[r2SCAN meta-GGA] Ga2Ti2O7 [P21/c]: total magnetic moment per atom = 0.00 μB per atom
[HSE06+D3] Cu₂BiSbS₄ [Pmn2₁, orthorhombic]: wavenumber of the strongest Raman band above 50 cm⁻¹ at the HSE06 level = 355 cm-1, HSE06 differential Raman cross section per unit volume of the most intense peak above 50 cm⁻¹ = 14128.5 10⁻⁹ per cm and steradian, total Raman scattering efficiency above 50 cm⁻¹ (HSE06, LO modes excluded) = 37993.3 10⁻⁹ per cm and steradian, fraction of the total integrated Raman intensity in the strongest peak (HSE06) = 37 %, maximum phonon frequency ω_max at Γ (HSE06, no NAC) = 364 cm-1
[r2SCAN meta-GGA] BiNi₂Ba₅(211) [I4/mcm, tetragonal]: E_surf = 0.36 J m⁻²
[r²SCAN+rVV10] Na5Al32Ge4 [P4mm]: atomic volume = 17.8 Å³/atom
[r2SCAN meta-GGA] SnGaCo₄Mg₃Ge₃ [P4/nmm, tetragonal]: bulk modulus = 92 GPa
[r²SCAN+rVV10] Cd₆Hg₂₆PbSe₃₂(100) [P4̄3m, cubic]: E_surf = 0.33 J m⁻²
[r2SCAN meta-GGA] CaBaCs₄H₈ [Cmmm, orthorhombic]: bulk modulus = 15 GPa
[r²SCAN+rVV10] LiB28N28 [P2/m] (remark: the magnetic order is undecided): total magnetic moment per atom = 0.02 μB per atom
[r²SCAN+rVV10] Sn₁₃HgSe₂₆ [P1̄, triclinic]: total magnetic moment per atom = 0.00 μB per atom
[r2SCAN meta-GGA] TaInN₂ [Pna2₁, orthorhombic]: formation energy = -0.63 eV atom⁻¹
[r2SCAN meta-GGA] zircon (ZrSiO₄): ion-clamped dielectric constant (r²SCAN) = 3.87 [lab value: electronic permittivity = 3.84 (zircon, at optical frequencies, approximate)]
[r²SCAN+rVV10] In4Nb3O6 [P-6m2]: mean surface energy of the equilibrium morphology = 0.89 J m⁻², area fraction of the dominant facet family in the Wulff shape = 55 %, Wulff shape flatness = 2.35, elongation of the equilibrium crystal shape = 1, particle sphericity from the Wulff construction = 0.79, energy of formation of a 5 nm nanocrystal = -1.800 eV atom⁻¹
[r2SCAN meta-GGA] Mo₂GeB₂(110) [P4/mbm, tetragonal]: E_surf = 1.42 J m⁻²
[r²SCAN+D4] GaGeTe [P63mc]: energy barrier for interlayer sliding = 1.21 meV Å⁻²
[r2SCAN meta-GGA] In₈Rh₈RuNi₇Mg₈ [I4̄m2, tetragonal]: atomic volume = 15.1 Å³/atom
[r²SCANh] WNb₇IrTi₇La₈O₄₈ [P1, triclinic]: calculated energy band gap = 1.93 eV
[HSE06 hybrid DFT] Ag₂CeO₃ [C2/m, monoclinic]: calculated energy band gap = 3.01 eV
[r2SCAN meta-GGA] RuLaGe [P4/nmm, tetragonal]: total magnetic moment per atom = 0.00 μB per atom
[r²SCAN+U] MgMn3Mo4O16 [C2/m]: formation energy = -2.13 eV atom⁻¹
[r2SCAN meta-GGA] Pb₂Ba₃O₇ [P4₂/mnm, tetragonal]: bulk modulus = 103 GPa
[HSE06 hybrid DFT] AlScAc₂O₆ [R3̄, rhombohedral]: calculated direct gap E_g^dir = 5.79 eV, calculated band gap with SOC = 5.68 eV
[DFT (PBEsol)] Pd₂Zr₂Hf [P4/nmm, tetragonal]: mass per unit volume = 10.18 g/cc, signed distance to the hull of all other phases (positive above) = 20 meV per atom, density of states at the Fermi level = 0.65 per eV per atom
[r2SCAN meta-GGA] In₃Y₂LaO₉ [P6₃cm, hexagonal]: calculated direct gap E_g^dir = 2.86 eV
[derived from HSE06, and from the study of doping limits (r²SCAN+rVV10, against HSE06's band edges)] Li₂GeSe₃ [Cmc2₁, orthorhombic]: energy span from the hole-doping limit to the electron-doping limit = 1.15 eV
[an optimally tuned hybrid with spin-orbit coupling] BiNaSe₂ [R3̄m, rhombohedral]: calculated energy band gap = 1.18 eV
[r²SCAN+rVV10] In₄SbAs₃ [P2₁/m, monoclinic]: mass per unit volume = 5.69 g/cc, cohesive energy = 3.06 eV atom⁻¹
[r2SCAN meta-GGA] Ti2SbTe2 [P63/mmc], (0001) surface, slab: large: fluorine adsorption energy calculated with the r²SCAN functional = 0.35 eV
[HSE06 hybrid DFT] titanite-type CaSi2O5 [C2/c]: calculated energy band gap = 7.04 eV
[r²SCAN+rVV10] GeS2 [P42/nmc]: atomic volume = 22.1 Å³/atom [lab value: GeS2 (I-42d): volume = 22.88 Å³/atom (diffraction)]
[r2SCAN meta-GGA] Ir₂NiMg₂Si [Cmcm, orthorhombic], neutral V_Mg: vacancy-induced Δμ_tot = 0.00 μ_B
[r2SCAN meta-GGA] NiSc₄Sb₄ [P4̄3m, cubic]: mass per unit volume = 5.70 g/cc, signed distance to the hull of all other phases (positive above) = 44 meV per atom, cohesive energy = 4.47 eV atom⁻¹, density of states at the Fermi level = 0.19 per eV per atom
[DD-r²SCANH with spin-orbit coupling] Ga₂CuSr₂P₃ [P6̄m2, hexagonal]: calculated energy band gap = 0.62 eV